Formula; Symmetry; Case; Theory; Remark; Result; experiment
β-GaAlO₃; C2/m, monoclinic; +2.4% (010) biaxial strain; GLLB-SC; -; calculated energy gap 5.16 eV; GaAlO3 (alloy, R-3c): band gap = 6.45 eV (film, XPS energy-loss onset)
ordered SnHf₀.₅Zr₀.₅O₃; Fm3̄m, cubic; -; GGA-PBEsol; -; "ρ_calc 7.200 g/cm^3; avg. NN distance rNN 2.221 Å; length of lattice vector a 8.225 Å; average of the 12 shortest interatomic distances from the Sn site 2.908 Å"; -
ordered In₀.₄Sc₀.₆N; C2/m, monoclinic; in the Y₂Sc₃N₅ lattice; GGA-PBEsol; -; calculated minimum direct energy gap 1.561 eV; -
BeAl2CSi; P3m1; at 3 GPa; GGA-PBE; -; average volume per atom 14.3 Å³ per atom; -
monoclinic NaOH; P2₁/m, monoclinic; -; PW91; doubtful; hole effective mass (harmonic mean over directions) 1.373 m_0; -
ordered Hf₀.₅Zr₀.₅PI; -; 2D sheet; HSE06@PBE; doubtful; E_vac − E_CBM 4.27 eV; -
ZnGeN2; R-3m; -; DFT-LDA; without LO-TO splitting; highest phonon wavenumber at q = 0 (without LO–TO splitting) 644 cm⁻¹; ZnGeN2 (Pna21): highest zone-centre phonon = 785.9 cm⁻¹ (single crystal, polarized micro-Raman)
NaLaRu2O6; P4/mmm; -; SevenNet-l3i5 (machine-learned potential); -; average volume per atom 12.4 Å³ per atom; -
AgGaTe₂; Pmn2₁, orthorhombic; -; PBE+D3(BJ); -; "DOS within ~0.4 eV of EF 0.132 states/eV per atom; relative energy vs. I4̄2d ordering 58.87 meV atom⁻¹"; -
ordered AlSb₀.₇₅P₀.₂₅; P4̄3m, cubic; -; r²SCAN; -; average volume per atom 27.0 Å³ per atom; -
CsLiH₄SO₅; Cm, monoclinic; -; PBEsol+D3(BJ); -; calculated energy gap 4.43 eV; -
Zr4Ti3N7; C2/m; +2% biaxial strain in the (001) plane, other dimensions held; GGA-PBEsol; -; "DOS within ~0.4 eV of EF 0.391 states/eV per atom; E_strain 16.08 meV atom⁻¹; mean in-plane stress (negative in compression) 11.63 GPa"; -
ordered MoTe₁.₇₅S₀.₂₅; Cm, monoclinic; +3% (001) biaxial strain; rev-vdW-DF2; doubtful; E_strain 10.68 meV atom⁻¹; -
Ti₄CN; I4̄m2, tetragonal; -1% (001) biaxial strain; PET-MAD-S 1.6 (machine-learned potential); -; "E_strain 3.394 meV atom⁻¹; mean in-plane stress (negative in compression) -4.283 GPa"; -
t-HfO₂; -; uniaxially strained by +1.6% along [100]; vdW-DF2; -; calculated minimum direct energy gap 4.485 eV; unstrained HfO2 (monoclinic, P21/c): smallest direct gap = 5.61 eV (powder, 300 K, diffuse reflectance)
Zn₂PBr; P6̄m2, hexagonal; -; rev-vdW-DF2; -; DOS within ~0.4 eV of EF 0.307 states/eV per atom; -
fluorite-type Al₂Cu; -; -1.5% (001) biaxial strain; PET-OMat-S (machine-learned potential); -; wavenumber of the lowest-lying optical phonon at the Brillouin zone centre (negative if imaginary) 257.7 cm⁻¹; -
InBP₂; P3m1, trigonal; in the GaBP₂ lattice; GGA-PBE; -; "DOS within ~0.2 eV of EF 0.164 states/eV per atom; mean carrier speed at the Fermi energy 3.419 10⁵ m/s"; -
alpha-TiNBr; Pmmn; -1.5% biaxial strain in the (001) plane; PBE+D3(BJ); doubtful; electron effective mass 0.33 m_0; -
Be₃TlNiF₉; P6̄c2, hexagonal; -; PBE+U; -; heat of formation -3.11 eV atom⁻¹; -
ordered W₀.₅Mo₀.₅; Pmmm, orthorhombic; -4.5% (100) biaxial strain; GGA-PBEsol; -; "first-shell W bond distance (max.) 2.684 Å; (100) out-of-plane strain 4.099 %"; -
GaB₃N₂As₂; Pmm2, orthorhombic; -; rVV10; -; wavenumber of the lowest-lying optical phonon at the Brillouin zone centre (negative if imaginary) -256.6 cm⁻¹; -
ε-MoO₃; -; uniaxially strained by +0.5% along [010]; rev-vdW-DF2; -; calculated minimum direct energy gap 2.598 eV; MoO3 (orthorhombic alpha-MoO3, Pnma): smallest direct gap = 3.2 eV (nanostructure, diffuse reflectance spectroscopy)
InAlN2; P-6m2; -; SCAN; -; average volume per atom 12.6 Å³ per atom; -